Computed values

compound	symmetry	system	method	remark	result	lab value
InSbSeTe2	C2/m, monoclinic	+3% uniaxial deformation along [010]	rVV10	-	longest distance from Se to its first shell of neighbours 3.269 Å; mean transverse strain -1.095 %	-
Nb5VMo2	C2, monoclinic	-4.5% uniaxial deformation along [100]	DFT (LDA)	-	density of states within about 0.2 eV of the Fermi level 0.965 states/eV per atom	-
K2ZrBr5I	I4mm, tetragonal	-	DFT-HSE06	-	computed smallest direct gap 3.467 eV	-
AuCu2SiS4	I-42m, tetragonal	-	HSEsol+SOC	-	density of states within about 0.2 eV of the Fermi level 0.488 states/eV per atom	-
CdSiBi2	I-42d, tetragonal	-	DFT (LDA)	-	volume 32 Å³/atom	-
Cd5ZnSe2S2Te2	Cm, monoclinic	-	DFT-PBEsol	-	bulk modulus 52 GPa	-
Nb5VAl2	I4/mmm	-	DFT-PBEsol	-	density of states within about 0.4 eV of the Fermi level 0.743 states/eV per atom; shear modulus (Hill average) 56.47 GPa; Young's modulus (Hill average) 152.2 GPa; highest zone-centre vibration of the computed cell 324.1 cm⁻¹; energy of mixing from V3Al and Nb3Al in the P4/mmm structure 32.63 meV/atom; Poisson's ratio (Hill average) 0.348	-
Mg6SSe5	C2/m, monoclinic	-	G0W0+BSE	-	refractive index at 589 nm with excitons 2.552	-
SrPdAg4	P-6m2, hexagonal	(10-10) biaxial strain, ε∥ = -3%, ε⊥ = 0	DFT-PBEsol	-	computed band gap 0.0 eV	-
Ca3STe2	I4/mmm	on the lattice of Sr3STe2	MN15	-	computed smallest direct gap 4.191 eV	-
AgMnO2	C2/m, monoclinic	-	DFT-HSE06	not the ground state	computed band gap 1.9 eV	band gap 1.43 eV (powder, indirect optical transition)
MgSnZn2O4	Pmm2, orthorhombic	-	DFT-PBEsol	-	formation energy -1.6 eV/atom	-